Simulation summary

Formula	Space group	System	Functional	Remark	Longitudinal speed of sound in a polycrystal [km/s]	Transverse speed of sound in a polycrystal [km/s]	Elastic Debye temperature [K]	measured
CoMo2	Fm-3m	-	EAM (force field)	doubtful: the cell is unstable against strain in DFT	5.088	2.149	280.7	-
TaMoW2	F-43m	-	SevenNet-0 (machine-learned potential)	-	4.518	1.604	213.0	-
CdS	F-43m	at the lattice parameters of CdSe	PET-OMat-S (machine-learned potential)	-	3.486	2.062	219.2	unstrained CdS (P63mc): Debye temperature = 216 K (calorimetric, low-temperature limit, T = 0; Mn impurity present); unstrained CdS (hexagonal, point group 6mm, P63mc): longitudinal speed of sound = 4500 m/s, or 4.5 km/s (single crystal, extensional mode), transverse speed of sound = 1800 m/s (single crystal, shear mode)
PbSe	Fm-3m	at the lattice parameters of SnSe	DFT (LDA)	-	3.683	2.040	229.5	unstrained PbSe (Fm-3m): longitudinal speed of sound = 3200 m/s (300 K, ultrasonic pulse-echo), transverse speed of sound = 1750 m/s (300 K, ultrasonic pulse-echo); unstrained PbSe (cubic, Fm-3m): Debye temperature = 138 K (single crystal)
fluorite HfO2	-	-	DFT (LDA)	-	6.386	3.362	514.0	HfO2 (P21/c): Debye temperature = 484 K (polycrystal, from elastic constants, from sonic-resonance elastic moduli)
Cu	-	-	SevenNet-0 (machine-learned potential)	-	4.649	2.056	303.6	longitudinal speed of sound = 5.01 km/s (approximate), transverse speed of sound = 2.325 km/s (polycrystal, 295 K), Debye temperature = 345 K (calorimetric)
IrAl	Pm-3m	on the lattice of NiAl	PET-OMAD-S (machine-learned potential)	-	6.624	3.508	513.7	-
Ru	Fm-3m	-	SevenNet-0 (machine-learned potential)	-	4.914	1.049	148.2	Ru (hcp, P63/mmc): longitudinal speed of sound = 6530 m/s (293 K), transverse speed of sound = 3.74 km/s; Ru (hexagonal, P63/mmc): Debye temperature = 600 K (approximate)
GaSc3N4	P-43m	-	SevenNet-l3i5 (machine-learned potential)	-	7.408	3.526	490.4	-
L12 Ga3Sc	-	-	MACE-MPA-0 (machine-learned potential)	-	4.860	2.681	342.2	-
pyrochlore Ti2Lu2O7	Fd-3m	-	MACE-MPA-0 (machine-learned potential)	-	6.714	3.692	543.2	-
GaSb	-	at the lattice parameters of InSb	DFT (PBE)	doubtful	2.998	2.077	202.5	unstrained GaSb (sphalerite, F-43m): Debye temperature = 265.5 K (from elastic constants, from elastic moduli, at 0 K)
Ag3Mg	Pm-3m	at the lattice parameters of MgPd3	EAM (force field)	-	5.038	2.415	320.8	-
TlMo3N	Pm-3m	-	PET-OMat-S (machine-learned potential)	-	5.623	3.017	408.9	-
Zn3Sb2P4	P-43m	-	MACE-MPA-0 (machine-learned potential)	-	3.803	1.312	154.1	-
Al4ZnCdO8	F-43m	-	MACE-MPA-0+D3(BJ) (machine-learned potential)	-	7.724	3.979	614.3	-
Fe	Fm-3m	-	SevenNet-0 (machine-learned potential)	-	3.527	2.491	365.4	Fe (Im-3m): longitudinal speed of sound = 5.95 km/s (polycrystal, electrolytic), transverse speed of sound = 3220 m/s; Fe (α, Im-3m): Debye temperature = 467 K (bulk)
antiperovskite InSc3C	Pm-3m	-	PET-MAD-S 1.6 (machine-learned potential)	-	6.666	4.193	517.6	-
half-Heusler NiVAs	-	-	SevenNet-l3i5 (machine-learned potential)	-	4.641	1.827	250.2	-
TiAs	Fm-3m	-	PET-OMAD-S (machine-learned potential)	-	5.846	3.268	422.9	-
Ti	Fm-3m	-	DFT (PBEsol)	-	5.860	2.781	364.5	Ti (P63/mmc): longitudinal speed of sound = 6070 m/s (298 K), transverse speed of sound = 3.1 km/s (isotropic); Ti (hcp, P63/mmc): Debye temperature = 426 K (0 K, calorimetric)
L12-ordered PtFe3	-	-	EAM (force field)	-	4.051	1.690	249.1	-
β-HgS	F-43m	at the lattice parameters of CdS	Stillinger-Weber (force field)	-	3.649	1.766	202.6	unstrained HgS (cinnabar, P3121): longitudinal speed of sound = 2.4 km/s, transverse speed of sound = 1.27 km/s; unstrained HgS (phase not stated): Debye temperature = 152 K (calorimetric, extrapolated to 0 K)
AlGaSb2	Ima2	-	MACE-MPA-0 (machine-learned potential)	-	4.261	2.333	249.6	-
wurtzite SiGe	P63mc	-	DFT (LDA)	-	6.444	3.910	469.5	-
Al4ZnMgO8	F-43m	-	SevenNet-l3i5 (machine-learned potential)	-	8.893	4.885	758.8	-
Ga3InSb4	I-42m	I-42m atomic arrangement	PET-OMat-S (machine-learned potential)	-	3.719	2.127	222.7	-
Zn3V	Pm-3m	-	SevenNet-l3i5 (machine-learned potential)	-	5.106	2.459	340.9	-
AlNi2Ti	Fm-3m	-	MACE-MPA-0 (machine-learned potential)	-	6.042	2.954	423.4	Debye temperature = 411 K (calorimetric, low-temperature specific heat)
Pd	Fm-3m	-	GFN1-xTB (tight binding)	-	3.869	1.077	145.7	longitudinal speed of sound = 4.64 km/s (cubic, 0 K), transverse speed of sound = 1.958 km/s (298 K, quasi-isotropic), Debye temperature = 274 K (bulk value)
MnIr3N	Pm-3m	-	PET-OMat-S (machine-learned potential)	not the ground state	4.540	2.186	306.2	-
Sr3BaF8	Pm-3m	-	PET-MAD-S 1.6 (machine-learned potential)	-	5.071	2.777	358.0	-